First-principles data

Formula  Symmetry  System  experimental value  Theory  Remark  Result
Cs2Cd2SnTe4  C2/m  -  -  r2SCAN+SOC  -  mean atomic volume 38.9 Å3/atom
AlS  R$\bar{3}$m  -  -  r2SCAN+rVV10  -  density 2.246 g/cm³; average nearest-neighbor distance 2.310 Å; cell parameter a 3.570 Å; c-axis lattice parameter 23.73 Å; mean bond length between the Al site and its 4 nearest neighbours 2.378 Å
Mg2Pb4TeSSe4  C2/m  -  -  LDA  doubtful  CBM effective mass 0.18 m_0
wolframite-type MoNiO$_{4}$  P2/c  uniaxial strain ∥ [100]: -2.4%  unstrained MoNiO4 (P2/c): highest zone-centre phonon = 852 cm⁻¹ (polycrystal, 295 K, Raman spectroscopy)  HSE06  not the ground state; without LO-TO splitting  highest Γ-point phonon frequency 907 1/cm